Task: estimate the SG4 result for CrRe4Si3 (I4/mcm).
Answer: volume per atom 13 Å3/atom

Task: estimate the DFT (r2SCAN) result for NbOBr3 (Aem2).
Answer: electron effective mass m* 2.58 m_e

Q: What does DFT-PBEsol give for Co7Fe (Fm-3m) (-2% biaxial strain in the (001) plane)?
A: The E_strained − E_unstrained is 8.799 meV/atom and the mean in-plane stress (negative in compression) is -6.743 GPa.

Q: What does RPA@r2SCAN give for TaW2TiC4 (C2/m)?
A: The formation energy from the elements is -0.4 eV/atom.

Q: What does hybrid DFT (HSE06) give for CuPtO4 (I4_1md) (remark: doubtful)?
A: The volume per atom is 10 Å3/atom.

Measurements on Sb2Te3 (R-3m) find a volume of 31.97 Å³/atom (302 K, diffraction).
Q: What does PET-OMat-S (machine-learned potential) give for Sb2Te3 (Fdd2) (remark: doubtful: it relaxed to a cell whose proportions differ from the given one's by over 8%)?
A: The volume per atom is 36 Å3/atom.

Task: estimate the hybrid DFT (HSE06) result for CdKRbO2 (I4mm) (+3% biaxial strain in the (001) plane).
Answer: a-axis lattice constant 4.169 Å, c-axis length 14.19 Å, density 3.622 g cm⁻³, mean nearest-neighbour distance 2.258 Å, shortest O nearest-neighbour distance 1.966 Å and longest O–X distance (X = first-shell neighbor) 1.967 Å

Task: estimate the SevenNet-l3i5 (machine-learned potential) result for SnNiAu3Pt3 (Amm2).
Answer: volume per atom 17 Å3/atom

Q: What does hybrid DFT (HSE06) give for Au3La3AsP2H3 (R3)?
A: The electron effective mass m* is 0.18 m_e.

Task: estimate the PET-OMat-S+D3(BJ) (machine-learned potential) result for AlHg2LiSe4 (I-4).
Answer: bulk elastic modulus 44 GPa

Task: estimate the DFT (r2SCAN) result for Sr3RuS6 (R-3c).
Answer: density 4.094 g cm⁻³, mean nearest-neighbour distance 2.550 Å, a-axis lattice constant 11.62 Å, c-axis length 11.58 Å and average distance from the S site to its first coordination shell 2.390 Å

Q: What does DFT-PBEsol give for Ga3Al2N4Sb (Cm) (+3% biaxial strain in the (001) plane)?
A: The mean density of states in a window of roughly ±0.2 eV centred on EF is 0.192 states/eV per atom and the mean in-plane stress (negative in compression) is 4.673 GPa.

Q: What does N12 give for Mg2LaTaO6 (R-3) (+3% uniaxial strain along [11-20]) (remark: doubtful)?
A: The electron effective mass m* is 2.90 m_e.

Q: What does hybrid DFT (HSE06) give for stannite-type InMn2CuSe4 (I-42m) (+0.5% uniaxial strain along [110])?
A: The mean lateral strain ε_lat is -0.176 %.

Task: estimate the r2SCANh result for In2Sr2Se5 (Ima2).
Answer: calculated direct band gap 0.972 eV

Task: estimate the DFT-PBEsol result for SiGe2 (P6222).
Answer: volume per atom 17 Å3/atom

Q: What does r2SCAN+D3(BJ) give for Sc2CI2 (P-3m1)?
A: The formation energy from the elements is -1.3 eV/atom.

Task: estimate the DFT (LDA) result for stannite-type SnZnCu2S4 (+2.25% uniaxial strain along [110]).
Answer: E_strained − E_unstrained 2.675 meV/atom and axial stress under uniaxial loading (tensile positive) 1.983 GPa

Q: What does MS-PBEl give for SbVO4 (I4_1/a) (remark: doubtful: it includes the strain energy of another functional's geometry)?
A: The formation energy from the elements is -1.7 eV/atom.

Q: What does MACE-MPA-0 (machine-learned potential) give for Ba2InO3Br (P4/nmm)?
A: The bulk elastic modulus is 42 GPa.

Q: What does DSH give for C3HClTe3 (P2_1/c)?
A: The calculated direct band gap is 1.971 eV.

Q: What does hybrid DFT (HSE06) give for AgCs2Br7 (I4/mmm)?
A: The calculated direct band gap is 1.371 eV.

Task: estimate the hybrid DFT (HSE06) result for Bi2In3AgAu3 (C222_1).
Answer: calculated energy gap 0.0 eV

Q: What does r2SCAN+rVV10 give for Ti2Sn3SSe9 (P3m1)?
A: The volume per atom is 24 Å3/atom.

Q: What does DFT-PBEsol give for LiIBr2 (R-3m)?
A: The hole conductivity effective mass (directional harmonic mean) is 0.985 m_e, the single-crystal elastic constant C11 is 21.53 GPa, the single-crystal elastic constant C12 is 8.49 GPa, the single-crystal elastic constant C13 is 12.29 GPa and the single-crystal elastic constant C33 is 94.95 GPa.

Q: What does TM give for ReSrF6 (R-3m)?
A: The net magnetization is 0.4 Bohr magnetons per atom.

Measurements on WY6O12 (R-3) find a formation enthalpy of -6694 kJ/mol, or -3.6515 eV/atom.
Task: estimate the r2SCAN+rVV10 result for WY6O12 (R-3) (remark: doubtful: it includes the strain energy of another functional's geometry).
Answer: formation energy from the elements -3.7 eV/atom

Task: estimate the DFT (LDA) result for TaFeCa2O6 (P4/mmm) (remark: doubtful: it includes the strain energy of another functional's geometry).
Answer: formation energy from the elements -3.0 eV/atom

Q: What does hybrid DFT (HSE06) give for Pd3MnFe4 (P4/mmm)?
A: The calculated energy gap is 0.0 eV.

Q: What does mBEEF give for ZrCa2O2Se2 (I4/mmm)?
A: The volume per atom is 19 Å3/atom.

Q: What does DFT (r2SCAN) give for MoTi4Si3 (Cmmm) (at 6 GPa)?
A: The longest Si–X distance (X = first-shell neighbor) is 2.990 Å and the relative volume change is -3.401 %.

Task: estimate the PET-OMAD-S (machine-learned potential) result for B5PAs2Sb2 (Imm2).
Answer: wavenumber of the lowest-lying optical phonon at the Brillouin zone centre (negative if imaginary) 90.29 1/cm